Formula  Symmetry  System  Functional  Average volume per atom [Å³ per atom]  measured
In2GaAs3  P3m1  -  r2SCAN  27  -
trigonal Cd₃Zn₃STe₅  P3m1  -  Stillinger-Weber (force field)  30  -
NiAs-type vanadium(II) sulfide  P6₃/mmc  -  PBEsol  13  volume = 14.21 Å³/atom (diffraction)
tetragonal BaSrTiO₄  I4mm  -  r2SCAN  15  -
hexagonal Zr₃C₂  P6₃/mmc  -  PBE  16  -
Sc4Ir7Co  C2/m  -  PET-OMat-S (machine-learned potential)  16  -
gamma-trisilicon tetranitride  -  (001) biaxial strain, ε = +2.4%  GFN1-xTB (tight binding)  9  unstrained Si3N4 (P63/m): volume = 10.40 Å³/atom (295 K, diffraction)
BaSr2Hf3O9  P-3m1  -  PBEsol  14  -